DFT results

DFT-LDA predicts that a Cl substitutional on S (Cl(S)) (site 3 of 3) in Hg6S5Te (C2, #5) (substituted fraction x = 1/15) (remark: doubtful) has a calculated width of the largest electronic gap close to EF of 0.214 eV. HSE12s gives a K substitutional on Ba (K(Ba)) in Ba2OsHO6 (Cm, #8) (substituted fraction x = 1/10) (remark: not the ground state; doubtful) a calculated width of the largest electronic gap close to EF of 1.329 eV. evGW0@r²SCAN gives Si substituting for C in CdC2O4 (P21/c) (25% Si) a calculated width of the largest electronic gap close to EF of 5.622 eV and a calculated energy of the lowest unoccupied state relative to the highest occupied state of 5.622 eV. DD-RSH-CAM predicts that KIO3 (R3c, #161) has a calculated width of the largest electronic gap close to EF of 5.597 eV and a calculated energy of the lowest unoccupied state relative to the highest occupied state of 5.597 eV. In experiments on KIO3 (P1), the optical gap is 4.02 eV (single crystal, 298 K, optical absorption edge). SCAN+rVV10 gives BiTaO4 (P-1, #2) a calculated width of the largest electronic gap close to EF of 3.326 eV and a calculated energy of the lowest unoccupied state relative to the highest occupied state of 3.326 eV. Experiment gives it a band gap of 3.06 eV (powder, UV-vis diffuse reflectance). HSE06 hybrid DFT gives a Te substitutional on Si (Te(Si)) in orthorhombic MgSiN2 (Pna21, #33) (substituted fraction x = 1/8) a calculated width of the largest electronic gap close to EF of 2.825 eV and a calculated energy of the lowest unoccupied state relative to the highest occupied state of 2.825 eV. In the lab, undoped MgSiN2 (Pna21) shows a band gap of 5.6 eV (X-ray emission and absorption). HISS gives the neutral Br vacancy (V(Br)) in a sheet of YHBrI (36-atom host supercell) a calculated width of the largest electronic gap close to EF of 2.510 eV, a calculated energy of the lowest unoccupied state relative to the highest occupied state of 1.516 eV and a total magnetic moment per cell of 1 μ_B. HSE06 hybrid DFT gives neutral interstitial Cr (Cr(i)) in RbScCr2O8 (C2/m, #12) (36-atom host supercell) (remark: doubtful: the cell isn't fully relaxed) a calculated width of the largest electronic gap close to EF of 2.092 eV, a calculated energy of the lowest unoccupied state relative to the highest occupied state of 2.092 eV, a total magnetic moment per cell of 6 μ_B and a maximum atom-resolved spin moment of 2.562 μ_B.